Calculated properties

Task: estimate the DFT-LDA result for Al3InN4 (space group Pm-3m) (at 3 GPa).
Answer: lowest zone-center optical phonon frequency (negative if imaginary) 192.0 cm^-1 and relative permittivity εr (electronic contribution, averaged over directions) 5.878

Q: What does PW91 give for hexagonal lithium zinc antimonide (space group P63mc)?
A: The volume per atom is 20.6 Å^3/atom.

Task: estimate the DFT-LDA result for In3AlPAs3 (space group R3m) (remark: doubtful: the gap is so narrow that the bands may be inverted).
Answer: direction-averaged hole mass mh (harmonic mean) 0.062 m0

Q: What does GGA-PBEsol give for BaAlBO3F2 (space group P-62c) (+1.5% uniaxial strain along [0001], other dimensions held)?
A: The me* is 0.45 m0.

Task: estimate the GGA-PBEsol result for Ga6AsN5 (space group P31m) (+1.2% biaxial strain in the (0001) plane).
Answer: calculated min. direct gap 0.934 eV

Q: What does SCAN give for alpha′-Ag3In (space group Pm-3m) (at 15 GPa) (remark: doubtful)?
A: The density of states within about 0.2 eV of the Fermi energy is 0.248 states/eV per atom.

Task: estimate the GGA-PBE result for divanadium hydride (space group I41/amd) (-2% biaxial strain in the (001) plane).
Answer: density of states within about 0.4 eV of the Fermi energy 0.695 states/eV per atom

Task: estimate the GGA-PBE result for wurtzite indium(III) phosphide (space group P63mc).
Answer: Debye characteristic temperature from elastic data 289.3 K
In the lab, InP (F-43m) shows a Debye temperature of 321 K.

Task: estimate the rVV10 result for thorium monocarbide (space group Fm-3m) (on the lattice of ThN) (remark: without LO-TO splitting).
Answer: highest optical phonon frequency at Γ 277 cm^-1

Task: estimate the GW (G₀W₀@PBE) result for tantalum dioxyfluoride (space group P4/mmm) (+0.75% uniaxial strain along [110]).
Answer: calculated bandgap energy 2.89 eV
Experiment gives unstrained TaO2F (perovskite-type with empty A site, Pm-3m) a band gap of 4.1 eV (powder, diffuse reflectance).

Q: What does WC give for nickel (space group I4/mmm)?
A: The total magnetic moment per atom is 0.60 μB/atom.
In experiments on Ni (Fm-3m), the saturation moment per atom is 0.606 μB (extrapolated to 0 K).

Task: estimate the r²SCAN result for NbCoCu (space group Imma) (+0.8% biaxial strain in the (001) plane).
Answer: density of states within about 0.2 eV of the Fermi energy 1.005 states/eV per atom, DOS spin polarization near EF 2.37 % and largest atomic spin magnetic moment 1.419 μB

Q: What does optB88-vdW give for ZrNb5N6 (space group P-6m2)?
A: The density of states within about 0.4 eV of the Fermi energy is 0.250 states/eV per atom.

Q: What does GGA-PBE give for GaAlAs2 (space group P3m1)?
A: The polycrystalline shear modulus in the Voigt-Reuss-Hill approximation is 38.67 GPa, the E_VRH is 96.44 GPa, the elastic stiffness constant C11 is 120.8 GPa, the elastic stiffness constant C12 is 41.09 GPa and the elastic stiffness constant C13 is 27.61 GPa.

Q: What does PET-OMat-S (machine-learned potential) give for KMnBi (space group P4/nmm)?
A: The incompressibility is 19 GPa.

Task: estimate the PBEsol+D3 result for Zn2SSe (space group P3m1) (+2.25% biaxial strain in the (0001) plane).
Answer: direction-averaged hole mass mh (harmonic mean) 0.340 m0

Q: What does r2SCAN+D3(BJ) give for Bi4S3Te3 (space group C2/m)?
A: The E_f is -0.32 eV per atom.

Q: What does PET-OMAD-S (machine-learned potential) give for zinc-blende gallium(III) arsenide (space group F-43m) (at 3 GPa)?
A: The volume per atom is 21.8 Å^3/atom.
Experiment gives GaAs (F-43m) at ambient pressure a volume of 22.59 Å³/atom (diffraction).

Task: estimate the GGA-PBEsol result for SnGe6C (space group P3m1) (+2% uniaxial strain along [0001]).
Answer: volume per atom 21.4 Å^3/atom

Task: estimate the GGA-PBE result for rubidium hydroxide (space group Cmcm) (+1% biaxial strain in the (001) plane).
Answer: calculated bandgap energy 2.82 eV

Task: estimate the GGA-PBEsol result for CoNi (space group P2/m).
Answer: cell parameter a 4.254 Å, lattice constant b 2.437 Å, lattice constant c 8.110 Å, calculated density 9.428 g/cc, avg. NN distance rNN 2.432 Å and lattice parameter β (conventional cell) 99.71 deg

Task: estimate the DFT-LDA result for GeSi2O6 (space group C2) (+1% biaxial strain in the (001) plane, other dimensions held).
Answer: calculated min. direct gap 4.859 eV

Task: estimate the GGA-PBEsol result for SrC2N2S2 (space group C2/c) (-3% biaxial strain in the (001) plane, other dimensions held).
Answer: me* 1.30 m0

Task: estimate the rigid-ion Morse (force field) result for MgZnGeO4 (space group Imma) (remark: without LO-TO splitting).
Answer: highest optical phonon frequency at Γ 859 cm^-1